Calculated properties

At the r2SCAN level, tetragonal Ti-W-Nb-Ru compound Ti₂WNbRu₄ (No. 123) shows a mean atomic volume of 14.9 Å³ per atom.
At the r2SCAN level, orthorhombic ordered MgSe₀.₂₅Te₀.₇₅ (No. 31) shows a mean atomic volume of 31.8 Å³ per atom.
At the rev-vdW-DF2 level, hexagonal N (No. 194) (+3% strain applied along the [112̄0] axis) (remark: doubtful: two programs disagree under rev-vdW-DF2) shows a mean atomic volume of 22.2 Å³ per atom.
According to GFN1-xTB (tight binding), InAl6P7 (Imm2) has a mean atomic volume of 22.2 Å³ per atom.
As measured, KN3 (I4/mcm) has a volume of 16.62 Å³/atom (diffraction). At the PBEsol level, tetragonal potassium nitride KN₃ (No. 123) shows a mean atomic volume of 17.0 Å³ per atom.
At the LDA level, monoclinic ZnInGaTe₂Se₂ (No. 5) shows a mean atomic volume of 27.5 Å³ per atom.
According to MS0, cubic Rb-Sr-Mg compound RbSrMg₄ (No. 216) has a mean atomic volume of 34.0 Å³ per atom.
At the CHGNet 0.3.0 (machine-learned potential) level, trigonal ordered In₀.₇₅Al₀.₂₅P₀.₅As₀.₅ (No. 156) (-3% strain applied along the [11̄00] axis) shows a mean atomic volume of 25.8 Å³ per atom.
According to MS1, In4BP5 (R3m) has a mean atomic volume of 23.2 Å³ per atom.
At the PBEsol level, orthorhombic Sr-Zn-Al compound Sr₂Zn₂Al (No. 71) shows a mean atomic volume of 25.5 Å³ per atom.
According to HISS, tetragonal zirconium platinum arsenide Zr₃Pt₄As₄ (No. 121) has a mean atomic volume of 20.4 Å³ per atom.
At the PBEsol level, Ag8SF6 (R-3) (+1.5% biaxial strain in the (10-10) plane) shows a mean atomic volume of 15.6 Å³ per atom.
According to HSE06, tetragonal Fe-Ir-Al compound Fe₂IrAl₃ (No. 123) (remark: doubtful) has a mean atomic volume of 13.2 Å³ per atom.
According to HSE06, trigonal PtPbSbO₆ (No. 149) has a mean atomic volume of 13.2 Å³ per atom.
According to GFN1-xTB (tight binding), tetragonal Cu-Ag compound CuAg₈ (No. 139) has a mean atomic volume of 18.4 Å³ per atom.
According to MACE-MPA-0+D3(BJ) (machine-learned potential), AlAsSe3 (C2/m) has a mean atomic volume of 25.7 Å³ per atom.
At the PET-OMAD-S (machine-learned potential) level, tetragonal GaAl₂As₂Sb (No. 119) shows a mean atomic volume of 24.8 Å³ per atom.
At the LDA level, LiMgAs (F-43m) shows a mean atomic volume of 18.8 Å³ per atom.
Experimentally, LaGaO3 (Pnma) has a volume of 11.78 Å³/atom (diffraction). At the r2SCAN level, orthorhombic perovskite LaGaO₃ shows a mean atomic volume of 11.8 Å³ per atom.
Measurements on CdSe (P63mc) at ambient pressure find a volume of 28.05 Å³/atom (diffraction). At the HISS+SOC level, monoclinic cadmium selenide CdSe (No. 11) (external pressure of 1.5 GPa) shows a mean atomic volume of 28.3 Å³ per atom.
When ZnMoO4 (P-1) is measured, the volume is 14.27 Å³/atom (diffraction). At the PET-OMAD-S (machine-learned potential) level, monoclinic zinc molybdenum oxide ZnMoO₄ (No. 14) (remark: doubtful: the cell may not be fully relaxed) shows a mean atomic volume of 26.0 Å³ per atom.
At the LDA level, WRhCu4 (F-43m) shows a mean atomic volume of 11.9 Å³ per atom.
According to N12, rhombohedral vanadium ruthenium cobalt silicide VRuCoSi₃ (No. 160) ((0001) in-plane biaxial strain of -1%) has a mean atomic volume of 13.6 Å³ per atom.
As measured, TaAl3 (I4/mmm) has a volume of 15.75 Å³/atom (293 K, diffraction). According to HSE12, cubic Ta-Al compound TaAl₃ (No. 221) has a mean atomic volume of 15.6 Å³ per atom.